PtRhMo2 (No. 156) by PBE => density of states within about 0.2 eV of the Fermi energy 1.077 states/eV per atom
CaCH2O3Cl (No. 12), +1% biaxial strain in the (001) plane by r2SCAN => atomic volume 11.9 Å3/atom [lab value: unstrained CaCH2O3Cl (C2/m): volume 11.88 Å³/atom (diffraction)]
Al3B5Sb8 (P3m1) by r2SCAN+D3(BJ) => crystal density 5.475 g/cm^3, average nearest-neighbor distance ⟨dNN⟩ 2.257 Å, unit-cell parameter a 3.720 Å, c lattice constant 28.06 Å, first-shell ⟨d⟩ at the Sb site 2.486 Å
ordered Zr0.5Ti0.5O2 (No. 65), +1% biaxial strain in the (001) plane by rigid-ion Morse (force field) => atomic volume 11.8 Å3/atom
face-centered cubic Ru by PW91 => atomic volume 13.9 Å3/atom [lab value: Ru (P63/mmc): volume 13.57 Å³/atom (diffraction)]
ScMgSe2I (No. 119), at 6 GPa by r2SCAN => computed direct band gap 2.232 eV
gamma-MgH2, started as Pca21 by PBEsol => atomic volume 9.8 Å3/atom [lab value: MgH2 (P42/mnm): volume 10.27 Å³/atom (diffraction)]
Al2Co2Ti (No. 139) by EAM (force field) => elastic tensor component C44 55.04 GPa, ν_VRH 0.345, polycrystalline P-wave velocity 5.366 km s⁻¹, transverse wave speed cT in a polycrystalline solid 2.611 km s⁻¹, Debye characteristic temperature from elastic data 358.7 K
FeMnAs (No. 129) by PBE => atomic volume 13.5 Å3/atom [lab value: volume 14.00 Å³/atom (diffraction)]
Ga5AlAs6 (C222), +1% biaxial strain in the (001) plane by PBE (remark: doubtful: the gap is so narrow that the bands may be inverted) => direction-averaged hole mass mh (harmonic mean) 0.049 m_e
TiCaO3 (No. 99) by PBEsol (remark: without LO-TO splitting) => ω_max(Γ) 652 1/cm
ordered Ga0.5In0.5P0.5As0.5 (No. 160) by r2SCAN => crystal density 4.969 g/cm^3, average nearest-neighbor distance ⟨dNN⟩ 2.475 Å, unit-cell parameter a 4.081 Å, c lattice constant 20.19 Å, mean bond length between the In site and its 4 nearest neighbours 2.565 Å
InAuBa2Cl8 (No. 99) by r2SCAN => density of states within about 0.4 eV of the Fermi energy 0.100 states/eV per atom
Al2CuTi (No. 160) by PBE => atomic volume 15.4 Å3/atom
Al5Zn2Cu3 (No. 8), +2.4% uniaxial strain along [001] by r2SCAN => density of states within about 0.2 eV of the Fermi energy 0.256 states/eV per atom
GeHg2SnO5 (No. 156), at 3 GPa by r2SCAN+D3(BJ) => density of states within about 0.2 eV of the Fermi energy 0.159 states/eV per atom